Within the RPA on the volume (on r2SCAN's orbitals), MgCN2 (R-3m) is found to have a V_RPA of 10.86 Å³/atom.
monoclinic In2Ge2O7 was studied in the RPA on the volume (on r2SCAN's orbitals), where its V_RPA equals 12.87 Å³/atom. In experiments on it, the volume is 12.73 Å³/atom (300 K, diffraction).
Within the RPA on the volume (on r2SCAN's orbitals), NaCl-type MgSe is found to have a V_RPA of 20.27 Å³/atom.
Within the RPA on the volume (on r2SCAN's orbitals), ZrAgZn (P6_3/mmc) is found to have a V_RPA of 17.50 Å³/atom.
Within the RPA on the volume (on r2SCAN's orbitals), Mg3O2(OH)2 (P-3m1) is found to have a V_RPA of 8.59 Å³/atom.
chalcopyrite AgGaTe2 was studied in the RPA on the volume (on r2SCAN's orbitals), where its V_RPA equals 30.26 Å³/atom. Experiment gives it a volume of 29.51 Å³/atom (diffraction).
Fe5Ni7 (P4/mmm) was studied in the RPA on the volume (on r2SCAN's orbitals), where its V_RPA equals 11.39 Å³/atom.
HfSe2S (P21/m) was studied in the RPA on the volume (on r2SCAN's orbitals), where its V_RPA equals 22.21 Å³/atom.
NaAlTiO4 (Pmc21) was studied in the RPA on the volume (on PBEsol's orbitals), where its V_RPA equals 9.81 Å³/atom.
Within the RPA on the volume (on PBEsol's orbitals), NaAu3O4 (C2/m) is found to have a V_RPA of 15.20 Å³/atom.
Within the RPA on the volume (on r2SCAN's orbitals), Li2B2Se5 (C2/c) is found to have a V_RPA of 18.28 Å³/atom. As measured, Li2B2Se5 (C2/c) has a volume of 18.25 Å³/atom (diffraction).
Fe2CoAl2B2 (Cmmm) was studied in the RPA on the volume (on r2SCAN's orbitals), where its V_RPA equals 10.05 Å³/atom.
Within the RPA on the volume (on PBEsol's orbitals), NaCuO2 (C2/m) is found to have a V_RPA of 11.53 Å³/atom. When it is measured, the volume is 11.45 Å³/atom (diffraction).
Within the RPA on the volume (on r2SCAN's orbitals), Mg3V2O8 (Cmce) is found to have a V_RPA of 11.07 Å³/atom.
Li2PdCl4 (Cmce) was studied in the RPA on the volume (on r2SCAN's orbitals), where its V_RPA equals 19.81 Å³/atom.
Rh2O3(II)-type Al2O3 was studied in the RPA on the volume (on r2SCAN's orbitals), where its V_RPA equals 8.42 Å³/atom. Experimentally, Al2O3 (R-3c) has a volume of 8.49 Å³/atom (diffraction).